First-principles data

Crystal  Space group  System  Method  Remark  Result  expt.
Ga3AlBi4  R3m  -  LAK  -  density of states N(E) averaged over approximately EF ± 0.2 eV 0.035 states/eV per atom  -
Bi2O2Se  I4/mmm  +3% uniaxial strain along [001]  PBE+D3(BJ)  -  V/N 19.1 A^3/atom  unstrained Bi2O2Se (I4/mmm): volume = 18.49 Å³/atom (diffraction)
Pd₉In₂Sn  P-3m1, No. 164  -  SCAN  doubtful: it includes the strain energy of another functional's geometry  heat of formation -0.47 eV/atom  -
WMoCo₆  P-6m2, No. 187  [0001] axis strained uniaxially by -1%  DFT (PBE)  -  density of states N(E) averaged over approximately EF ± 0.2 eV 0.688 states/eV per atom; spin polarization near the Fermi level -17.87 %; largest local magnetic moment (spin contribution) 0.378 μ_B; energy difference ΔE with respect to the unstrained lattice 1.734 meV/atom; axial stress under uniaxial loading (tensile positive) -4.567 GPa  -
B2 RuAl  Pm-3m  -  revTPSS  -  density of states N(E) averaged over approximately EF ± 0.2 eV 0.782 states/eV per atom  -
1T-WS₂  -  -  AM05  -  density of states N(E) averaged over approximately EF ± 0.2 eV 0.362 states/eV per atom; mean magnitude of the group velocity on the Fermi surface 4.488 10⁵ m/s  -
MnNi₆Ge₆  P6/mmm, No. 191  -  DFT (PBE)  -  total magnetic moment per atom 0.00 Bohr magnetons per atom  -
GaN  -  -  DFT (PBE)  -  V/N 12.2 A^3/atom  volume = 11.52 Å³/atom (diffraction)
HfGe₂TiO₈  C2/m, No. 12  under biaxial strain of -2% in the (010) plane  r2SCAN meta-GGA  -  me* 0.56 m₀  -
L12 Ni3Fe  Pm-3m  -  DFT (PBEsol)  -  density of states N(E) averaged over approximately EF ± 0.2 eV 0.718 states/eV per atom; mean magnitude of the group velocity on the Fermi surface 3.074 10⁵ m/s; spin polarization near the Fermi level -57.17 %; G_Hill 110.5 GPa; Young's modulus (Voigt–Reuss–Hill average) 285.1 GPa; c11 319.1 GPa  C11 = 246 GPa (298 K)
rock-salt NaH  -  under biaxial strain of +1% in the (001) plane, other dimensions fixed  DFT (PBEsol)  without LO-TO splitting  highest Γ-point phonon frequency 525 cm-1  unstrained NaH (Fm-3m): highest zone-centre phonon = 500.3 cm⁻¹ (powder, zone-centre TO phonon)
SrPd₂AsBi  I4mm, No. 107  -  LAK  -  density of states N(E) averaged over approximately EF ± 0.2 eV 0.402 states/eV per atom  -
Ga₃NO₃  R-3m, No. 166  -  HSE06@PBE  -  calculated VBM–CBM gap 3.07 eV  -
CoNiGe₂  Pmn2₁, No. 31  [001]–[010] shear strain: +4.5%  r2SCAN meta-GGA  -  density of states N(E) averaged over approximately EF ± 0.2 eV 0.325 states/eV per atom; energy difference ΔE with respect to the unstrained lattice 10.85 meV/atom; shear stress 5.888 GPa  -
CuIn₂Sn₂  C2/c, No. 15  -4.5% strain along [010], no Poisson relaxation  DFT (PBEsol)  -  avg. NN distance rNN 2.689 angstrom; minimum first-shell distance around Sn 2.685 angstrom; first-shell Sn bond distance (max.) 3.265 angstrom  -
beta-AuCd  -  -  DFT-LDA  -  V/N 17.7 A^3/atom  volume = 18.30 Å³/atom (diffraction)